First-principles data

Q: What does r2SCAN+D3(BJ) give for MgMoN2 (space group P63/mmc)?
A: The calculated minimum direct energy gap is 1.792 eV.

Q: What does r2SCAN give for cubic double perovskite Ba2MgO6W (remark: doubtful: two programs disagree under PBEsol)?
A: The calculated minimum direct energy gap is 3.331 eV.

Q: What does HSE06 give for TeZn (space group No. 216) (+2.4% strain along [001], no Poisson relaxation)?
A: The calculated minimum direct energy gap is 2.076 eV.
In experiments on unstrained TeZn (F-43m), the band gap is 2.26 eV (bulk).

Q: What does r2SCAN give for Al2InN4Sc (space group No. 115) (+2.4% biaxial strain in (001), no Poisson relaxation)?
A: The calculated minimum direct energy gap is 2.315 eV.

Q: What does PBEsol give for In2AlP2As (space group I-4m2) (at 1 GPa)?
A: The calculated minimum direct energy gap is 0.934 eV.

Q: What does N12 give for SSeZn2 (space group No. 122)?
A: The calculated minimum direct energy gap is 1.962 eV.

Task: estimate the HSE06 result for BaTa2As2O11 (space group R-3m) (+2.4% biaxial strain in the (11-20) plane, other dimensions held).
Answer: calculated minimum direct energy gap 4.290 eV

Task: estimate the PBEsol result for AsMg2P3 (space group No. 5).
Answer: calculated minimum direct energy gap 1.023 eV

Q: What does HSE06+D3(BJ) give for HfSnS3Se (space group Cm) (on the lattice of HfPtS3Se)?
A: The calculated minimum direct energy gap is 1.818 eV.

Task: estimate the HSE06 result for RbZnAs (space group P63/mmc).
Answer: calculated minimum direct energy gap 0.969 eV

Q: What does sX-LDA give for C3Si2Zr (space group No. 44) (+1.5% strain applied along the [010] axis)?
A: The calculated minimum direct energy gap is 0.703 eV.

Q: What does mBJ give for MoO8PbSrW (space group No. 82)?
A: The calculated minimum direct energy gap is 4.085 eV.

Q: What does HSE06 give for Rb2YScSe4 (space group P2/m) (+2.4% uniaxial strain along [001])?
A: The calculated minimum direct energy gap is 2.497 eV.

Q: What does evGW@r2SCAN give for Cs4Cu4SeTe3 (space group No. 8)?
A: The calculated minimum direct energy gap is 2.397 eV.

Q: What does N12-SX give for CsN2V (space group No. 227)?
A: The calculated minimum direct energy gap is 1.325 eV.

Task: estimate the HSE12 result for PtSn3S7Se (space group R3m).
Answer: calculated minimum direct energy gap 1.918 eV

Q: What does r2SCAN+SOC give for HfS3TeZr (space group No. 8) (remark: doubtful: the gap is so narrow that the bands may be crossed or inverted)?
A: The calculated minimum direct energy gap is 0.229 eV.

Task: estimate the HSE03 result for InSbSe3 (space group No. 11) (cell parameters taken from SbInS3).
Answer: calculated minimum direct energy gap 1.126 eV
In experiments on unstrained InSbSe3 (Pnma), the band gap is 0.92 eV (optical measurement).

Q: What does r2SCAN0 give for As4BGa3 (space group No. 160)?
A: The calculated minimum direct energy gap is 1.565 eV.

Task: estimate the PBEsol result for LiPbIrH6 (space group F-43m).
Answer: calculated minimum direct energy gap 1.619 eV

Q: What does r2SCAN+D3(BJ)-ATM+SOC give for Ba4Se3Te (space group No. 166)?
A: The calculated minimum direct energy gap is 2.178 eV.

Task: estimate the r2SCAN result for BrCs2INa2Se (space group No. 107).
Answer: calculated minimum direct energy gap 2.812 eV

Q: What does HSE06 give for BiLiRuTi (space group No. 216)?
A: The calculated minimum direct energy gap is 1.629 eV.

Task: estimate the PBEsol result for AsBa4BiO (space group No. 107) (cell parameters taken from Ba4SbBiO).
Answer: calculated minimum direct energy gap 0.568 eV